Computed values

| compound | space group | system | experiment | functional | remark | highest zone-center phonon frequency [cm-1] |
|---|---|---|---|---|---|---|
| Ca6Se3TeS2 | C2/m | - | - | PET-OMAD-S (machine-learned potential) | without LO-TO splitting | 254 |
| Pd5Co | P-62m | - | - | HSE06 | doubtful: the run may have ended in a false, metastable or unconverged electronic or spin state; without LO-TO splitting | 204 |
| GaZn3Mn4Ge4 | Amm2 | - | - | r²SCAN | without LO-TO splitting | 282 |
| IST (In3SbTe2) | Immm | under 1.5 GPa pressure | - | PET-OMat-S (machine-learned potential) | without LO-TO splitting | 117 |
| TiHf2Al | P4/mmm | constrained to the HgHf2Ti lattice | - | HISS | without LO-TO splitting | 256 |
| strontium chromate (SrCrO4) | I4_1/amd | - | SrCrO4 (P21/c): highest zone-centre phonon 970 cm⁻¹ (single crystal, Raman spectroscopy) | PBEsol | without LO-TO splitting | 931 |
| Ga2ZnGeO6 | R3 | - | - | HISS+SOC | without LO-TO splitting | 751 |
| TiSO | P2_12_12 | - | - | rVV10 | without LO-TO splitting | 555 |
| GaAgSe2O8 | C2/m | - | - | r2SCAN+D3(BJ)-ATM | without LO-TO splitting | 964 |
| ordered Cd0.5Hg0.5Se0.5Te0.5 | Pm | -1.6% strain applied along the [001] axis | - | PBEsol | without LO-TO splitting | 175 |
| Ga7N2P5 | R3m | - | - | SevenNet-l3i5 (machine-learned potential) | without LO-TO splitting | 518 |
| IrRhAl2 | Cmme | - | - | PBEsol | without LO-TO splitting | 420 |
| InAlRaTe4 | I222 | - | - | HSE06 | without LO-TO splitting | 314 |
| SrCaO2 | R-3m | -1.5% biaxial strain in the (11-20) plane | - | r²SCAN | without LO-TO splitting | 467 |
| Al2RhTi | P4/mmm | - | - | PBEsol | without LO-TO splitting | 357 |
| nitrogen (N) | P-1 | under 2 GPa pressure | N2 (Pa-3) at ambient pressure: highest zone-centre phonon 2328 cm⁻¹ (Raman) | rVV10 | doubtful: the cell isn't fully relaxed; without LO-TO splitting | 2368 |
| MoMgSe4 | C2/c | ε_biax = +1.5% in the (010) plane | - | r2SCAN+rVV10 | without LO-TO splitting | 335 |
| ordered Cd0.75Zn0.25Se0.75Te0.25 | Pm | -2.4% (010) biaxial strain, out-of-plane dimension fixed | - | HSE06 | without LO-TO splitting | 225 |
| InSn3O | Pm-3m | ε_biax = -2% in the (001) plane | - | SevenNet-l3i5 (machine-learned potential) | without LO-TO splitting | 93 |
| PtSn2HfS8 | C2/m | ε_biax = +1.5% in the (100) plane | - | PBEsol | without LO-TO splitting | 330 |
| ordered Mg0.75Zn0.25O | Pmmm | ε_biax = -1.2% in the (001) plane | - | PBEsol | without LO-TO splitting | 571 |
| Cu2GeSTeSe | P21 | on the lattice of Cu2SnSTeSe | - | r²SCAN | without LO-TO splitting | 274 |
| In4AlPAs4 | Imm2 | at 4.5 GPa | - | r²SCAN | without LO-TO splitting | 373 |
| NiPdCaP2 | I-4m2 | +1.2% strain applied along the [001] axis | - | HSE06 | without LO-TO splitting | 420 |
| hexagonal CoMnGe | - | +3% strain applied along the [11-20] axis | - | PBEsol | without LO-TO splitting | 298 |
| ordered InSe0.5S0.5 | R3m | constrained to the Y2SeS lattice | - | MACE-MPA-0 (machine-learned potential) | without LO-TO splitting | 176 |
| BNbO4 | F-43m | - | - | SOGGA11 | without LO-TO splitting | 1119 |
| CrRbF6 | R-3 | - | - | MACE-MPA-0 (machine-learned potential) | doubtful; without LO-TO splitting | 570 |
| Au2TiMg | P6_3/mmc | - | - | PET-MAD-S 1.6 (machine-learned potential) | without LO-TO splitting | 313 |
| SbGa2Al3As6 | P3m1 | - | - | GFN1-xTB (tight binding) | without LO-TO splitting | 345 |
| Ni2PtCoFe2 | P4mm | ε_biax = -0.8% in the (110) plane | - | PBEsol | without LO-TO splitting | 290 |
| ordered Rb0.5K0.5Br | Fm-3m | - | - | LDA | without LO-TO splitting | 97 |